Computed values

According to r2SCAN+rVV10, a (110)-oriented intermetallic Ru2CoNi2Al5 surface (No. 99) (t_film = 4.2 Å) has a work function of 4.87 eV.

At the r2SCAN+rVV10 level, an isolated sheet of CoSb2O3Br2 (remark: not the ground state) shows an ionization energy of 5.73 eV.

At the HSE06 level, Ag2AlBS4 (No. 5) shows a calculated band gap of 3.25 eV.

At the HSE06 level, a neutral oxygen-site vacancy (V_O) in calcium tin oxide (Ca9Sn3O2) (No. 164) (28-atom supercell, referenced to the pure elements) (remark: doubtful: it includes the strain energy of another functional's geometry) shows a defect formation energy of 6.62 eV.

According to r²SCAN, the (010) surface of Li3Tl2Br5 (C2/m) (6.3 Å film) has an electron affinity of 2.73 eV.

At the PBEsol level, the (100) surface plane of samarium cobalt germanide (SmCoGe) (No. 62) (t_film = 3.6 Å) (remark: doubtful) shows a work function of 3.14 eV.

According to PBEsol, copper at the cadmium position (Cu_Cd) (site 5 of 7) in Cd7Se6Te (No. 160) (1/21 substitution) has a calculated gap between filled and empty levels of 0.000 eV.

According to PET-MAD-S 1.6 (machine-learned potential), cesium at the potassium position (Cs_K) (8-fold site) in potassium zinc fluoride (K3ZnF6) (No. 87) (1/9 substitution) has a substitution energy of 0.02 eV.

At the HSE06 level, aluminum at the cobalt position (Al_Co) in manganese cobalt boride (Mn2CoB2) (No. 65) (1/6 substitution) shows a density of states within about 0.4 eV of the Fermi level of 0.211 states/eV per atom, a spin polarisation near the Fermi level of 18.03 %, a net spin moment of the cell of 47.2 μB and a largest spin moment on one atom of 3.541 μB.

At the PBEsol level, erbium titanium germanide (ErTiGe) (No. 129) shows a lattice constant a of 4.004 Å, a lattice constant c of 7.623 Å, a density of 7.818 g/cm³, a mean distance to the nearest neighbour of 2.786 Å and a shortest distance between two atoms of 2.713 Å. When it is measured, a = 3.997, c = 7.521 Å (powder X-ray diffraction).

According to HLE17, Ge substituting for As (site 2 of 2) in Be2Si2PAs3 (C2) (1 in 24) has a calculated widest gap near the Fermi level of 1.740 eV and a calculated gap between filled and empty levels of 0.000 eV.

According to HSE06, a (110) film of LaCu2SnSb (about 9 Å thick ({100} on the underlying tetragonal axes)) has a density of states within about 0.2 eV of the Fermi level of 0.302 states/eV per atom.

According to HSE06, a neutral tin antisite on the copper site (Sn_Cu) (site 1 of 4) in intermetallic PdAgCu4Sn2 (No. 6) (32-atom supercell, referenced to the pure elements) (remark: doubtful: it includes the strain energy of another functional's geometry) has a defect formation energy of 0.80 eV.

At the r²SCAN level, Sn substituting for Ga (next to 4 N) in Ga3Al2N4P (Cm) (1 in 9) shows a lattice constant a of 5.708 Å, a lattice constant b of 3.295 Å, a lattice constant c of 13.76 Å, a mean distance from the doped site to its 4 nearest neighbours of 2.162 Å and a change in volume per atom of 2.473 %.

According to r²SCAN, the (100) surface of TaRh2 (Cmmm) (5.8 Å film) has a surface energy of 2.79 J/m2.

According to PET-OMAD-S (machine-learned potential), CuAuAgIn2Sn (Pmm2) has a volume of 21.1 Å³/atom.